crystal & symmetry & case & functional & result & experiment \\
\hline
xenotime-type ScPO4 & - & uniaxial strain ε = +0.75% along [110] & DFT (PBEsol) & cell parameter a 6.596 angstrom; cell length c 5.782 angstrom; mass per unit volume 3.695 g/cm3; mean nearest-neighbour (NN) spacing 1.647 angstrom; minimum distance from O to its nearest neighbors 1.545 angstrom; distance from O to its farthest first-shell neighbor 1.545 angstrom & unstrained ScPO4 (pretulite, I41/amd): density 3.71 g/cm³ (calculated from X-ray cell); unstrained ScPO4 (zircon, I41/amd): a = 6.574, c = 5.791 Å \\
Co9 Ta1 Ti1 W1 & #156 & uniaxial strain ε = +1.2% along [0001] & DFT (r2SCAN) & cell parameter a 5.033 angstrom; cell length c 6.253 angstrom; mass per unit volume 11.41 g/cm3; mean nearest-neighbour (NN) spacing 2.506 angstrom; minimum distance from Co to its nearest neighbors 2.497 angstrom; distance from Co to its farthest first-shell neighbor 2.564 angstrom & - \\
Nb2AsP & Pc & -1.5% biaxial strain in the (001) plane & DFT (PBE) & cell parameter a 4.751 angstrom; unit-cell parameter b 4.750 angstrom; cell length c 6.341 angstrom; mass per unit volume 7.301 g/cm3; mean nearest-neighbour (NN) spacing 2.552 angstrom; minimum distance from As to its nearest neighbors 2.565 angstrom & - \\
Fe1 Na1 O7 P2 & #4 & - & PBE+U & cell parameter a 4.903 angstrom; unit-cell parameter b 8.232 angstrom; cell length c 7.158 angstrom; β (conventional cell) 106.9 degrees & - \\
O5 Ta2 & #65 & relaxed from Cmmm & DFT (PBEsol) & cell parameter a 3.845 angstrom; unit-cell parameter b 13.02 angstrom; cell length c 3.865 angstrom; mass per unit volume 7.584 g/cm3; mean nearest-neighbour (NN) spacing 1.936 angstrom; min. NN distance for Ta 1.903 angstrom & O5 Ta2 (phase not stated): density 7.8 g/cm³ \\
YF3 & Pnma & +3% biaxial strain in the (001) plane & DFT (PBE) & cell parameter a 6.379 angstrom; unit-cell parameter b 7.129 angstrom; cell length c 4.465 angstrom; mass per unit volume 4.773 g/cm3; mean nearest-neighbour (NN) spacing 2.291 angstrom; minimum distance from Y to its nearest neighbors 2.267 angstrom & YF3 (Pnma): a = 6.353, b = 6.85, c = 4.393 Å (diffraction, on the paper's own axes); unstrained YF3 (Pnma): density 5.069 g/cm³ \\
As1 Ge1 P1 Zn1 & #24 & - & DFT (PBE) & cell parameter a 5.595 angstrom; unit-cell parameter b 5.643 angstrom; cell length c 11.12 angstrom; mass per unit volume 4.613 g/cm3; mean nearest-neighbour (NN) spacing 2.404 angstrom; minimum distance from Ge to its nearest neighbors 2.381 angstrom & - \\
Br1 Cu2 I1 & #160 & - & DFT (PBEsol) & cell parameter a 4.110 angstrom; cell length c 20.03 angstrom; mass per unit volume 5.678 g/cm3; mean nearest-neighbour (NN) spacing 2.474 angstrom & - \\
Co11GeSi4 & Pm-3m & - & DFT (PBE) & cell parameter a 5.601 angstrom & - \\
Hf5 N8 Sn1 & #166 & - & DFT (PBE) & cell parameter a 6.455 angstrom; cell length c 15.60 angstrom; mass per unit volume 9.944 g/cm3; mean nearest-neighbour (NN) spacing 2.115 angstrom; minimum distance from Hf to its nearest neighbors 2.064 angstrom; distance from Hf to its farthest first-shell neighbor 2.206 angstrom & - \\
Se1 Te1 W1 & #187 & +2% equibiaxial strain in (0001) & PBE+D3(BJ) & cell parameter a 3.453 angstrom; cell length c 13.17 angstrom; mass per unit volume 9.534 g/cm3; mean nearest-neighbour (NN) spacing 2.645 angstrom; minimum distance from W to its nearest neighbors 2.573 angstrom; distance from W to its farthest first-shell neighbor 2.717 angstrom & - \\
Ni1 Pt1 V1 & #44 & uniaxial strain ε = -2% along [100] & DFT (PBEsol) & cell parameter a 2.599 angstrom; unit-cell parameter b 3.664 angstrom; cell length c 7.900 angstrom; mass per unit volume 13.45 g/cm3; mean nearest-neighbour (NN) spacing 2.581 angstrom; minimum distance from V to its nearest neighbors 2.571 angstrom & - \\
WSTe & P-6m2 & +2.4% biaxial strain in the (0001) plane & PBE+D3(BJ) & cell parameter a 3.391 angstrom; cell length c 12.86 angstrom; mass per unit volume 8.913 g/cm3; mean nearest-neighbour (NN) spacing 2.587 angstrom; minimum distance from Te to its nearest neighbors 2.709 angstrom; distance from Te to its farthest first-shell neighbor 2.709 angstrom & - \\
Mo1 Re1 Te4 & #187 & external pressure of 3 GPa & rVV10 & cell parameter a 3.593 angstrom; cell length c 13.46 angstrom; mass per unit volume 8.745 g/cm3; mean nearest-neighbour (NN) spacing 2.735 angstrom & - \\
MnP-type NiSi & - & +2% equibiaxial strain in (001) & DFT (PBE) & cell parameter a 5.295 angstrom; unit-cell parameter b 3.425 angstrom; cell length c 5.510 angstrom; mass per unit volume 5.768 g/cm3; mean nearest-neighbour (NN) spacing 2.304 angstrom; minimum distance from Si to its nearest neighbors 2.304 angstrom & NiSi (Pnma): a = 5.18, b = 3.34, c = 5.62 Å (diffraction, on the paper's own axes); unstrained NiSi (Pnma): density 5.99 g/cm³ \\
Hf1 O8 Zr3 & #166 & - & DFT (PBE) & cell parameter a 3.613 angstrom; cell length c 35.41 angstrom; mass per unit volume 7.219 g/cm3; mean nearest-neighbour (NN) spacing 2.209 angstrom; minimum distance from Zr to its nearest neighbors 2.214 angstrom; distance from Zr to its farthest first-shell neighbor 2.219 angstrom & - \\
Ag1 O1 Se1 Y1 & #160 & external pressure of 4 GPa & DFT (PBEsol) & cell parameter a 3.781 angstrom; cell length c 16.70 angstrom; mass per unit volume 7.029 g/cm3; mean nearest-neighbour (NN) spacing 2.421 angstrom; minimum distance from Y to its nearest neighbors 2.260 angstrom; distance from Y to its farthest first-shell neighbor 2.260 angstrom & - \\
Sr6CN2Te & P4/mmm & - & DFT (PBEsol) & cell parameter a 5.010 angstrom; cell length c 10.09 angstrom; mass per unit volume 4.548 g/cm3; mean nearest-neighbour (NN) spacing 2.705 angstrom & - \\
Ge1 O12 Si1 Sn2 Zn4 & #146 & external pressure of 2.5 GPa & DFT (PBE) & cell parameter a 5.149 angstrom; cell length c 27.05 angstrom; mass per unit volume 6.350 g/cm3; mean nearest-neighbour (NN) spacing 1.916 angstrom; minimum distance from Zn to its nearest neighbors 1.978 angstrom; distance from Zn to its farthest first-shell neighbor 2.017 angstrom & - \\
Mo1 Si4 W1 & #12 & +0.75% equibiaxial strain in (001) & DFT (PBE) & cell parameter a 8.577 angstrom; unit-cell parameter b 3.250 angstrom; cell length c 6.439 angstrom; mass per unit volume 7.853 g/cm3; mean nearest-neighbour (NN) spacing 2.621 angstrom; minimum distance from W to its nearest neighbors 2.631 angstrom & - \\
L12 PtNi3 & Pm-3m & at 4 GPa & DFT (PBE) & cell parameter a 3.633 angstrom; mass per unit volume 12.86 g/cm3; mean nearest-neighbour (NN) spacing 2.569 angstrom; minimum distance from Ni to its nearest neighbors 2.569 angstrom; distance from Ni to its farthest first-shell neighbor 2.569 angstrom; volumetric change -1.821 % & PtNi3 (L1_2, Pm-3m) at ambient pressure: a = 3.65 Å \\
Cd1 Se2 Zn1 & #115 & - & DFT (PBEsol) & cell parameter a 4.119 angstrom; cell length c 5.905 angstrom; mass per unit volume 5.565 g/cm3; mean nearest-neighbour (NN) spacing 2.497 angstrom; min. NN distance for Cd 2.615 angstrom & - \\
Fe1 I2 & #164 & -3% equibiaxial strain in (0001) & rev-vdW-DF2 & cell parameter a 3.841 angstrom; cell length c 6.746 angstrom; mass per unit volume 5.966 g/cm3; mean nearest-neighbour (NN) spacing 2.773 angstrom; minimum distance from Fe to its nearest neighbors 2.773 angstrom; distance from Fe to its farthest first-shell neighbor 2.773 angstrom & unstrained Fe1 I2 (CdI2 type, P-3m1): a = 4.03, c = 6.75 Å (298 K); unstrained Fe1 I2 (hexagonal, P-3m1): density 5315 kg/m³ (298 K) \\
Ag1 Au4 Cu1 Sn6 & #156 & - & DFT (PBEsol) & cell parameter a 4.298 angstrom; cell length c 16.32 angstrom; mass per unit volume 10.63 g/cm3; mean nearest-neighbour (NN) spacing 2.744 angstrom & - \\